NaMgVO$_4$ (space group Pnma) (ion: Cr3+, site: Mg) was studied in NEVPT2, where its energy of Cr³⁺'s ⁴T2 band equals 1.85 eV and its energy of Cr³⁺'s ⁴T1(F) band equals 2.87 eV. HfTiZnN (space group Cmcm) was studied in r2SCAN meta-GGA, where its net magnetic moment equals 0.00 μB per atom. Within VASP (RPBE), the +1.5% strained Pd$_3$Cu/Ir(111) surface at 180 °C is found to have a d-band centre of -1.91 eV, a lowest exchange energy with the second layer of 0.50 eV, a M-CO stretch of atop CO of 427 cm⁻¹ and a desorption temperature of 358 K. Chevrel-phase AgMo$_6$S$_8$(11-20) was studied in r2SCAN meta-GGA, where its surface energy equals 0.57 J/m². AgNO3 (space group R-3c) was studied in r2SCAN meta-GGA, where its volume equals 13.1 Å³ per atom. In experiments on AgNO3 (Pbca), the volume is 12.97 Å³/atom (diffraction). GaSb grown cation-first on AlGa$_3$Sb$_4$ that is strained by +0.9% was studied in our DFT code (LDA) (remark: positive if it keeps its carrier in the second material), where its valence band offset equals -0.113 eV and its conduction band offset equals -0.225 eV. LiAc$_2$Rh$_3$(0001) (space group R-3m) was studied in r2SCAN meta-GGA (remark: perhaps lowered by a distortion), where its surface energy equals 0.97 J/m². NbMoO$_2$(PO$_4$)$_2$ (space group P4) was studied in r2SCAN meta-GGA, where its density equals 4.12 g/cm³, its energy above competing phases equals 12 meV/atom and its cohesive energy equals 5.83 eV/atom. LaIr(111) (space group P4/mmm) was studied in r2SCAN+rVV10, where its surface energy equals 1.04 J/m². PbO-type FeSe was studied in r2SCAN+rVV10, where its volume equals 21.0 Å³ per atom. As measured, it has a volume of 19.66 Å³/atom (295 K, diffraction). Within r2SCAN meta-GGA, MgNb$_3$O$_3$ (space group Pm-3m) is found to have a density of 7.05 g/cm³, a cohesive energy of 5.89 eV/atom and a states at Fermi level of 0.623 per eV per atom. The (001) surface of ZrNBr (space group Pmmn) was studied in HSE06, with the vacuum from r2SCAN+rVV10, where its ionisation energy by HSE06 equals 7.11 eV and its electron affinity by HSE06 at the most stable face equals 4.22 eV.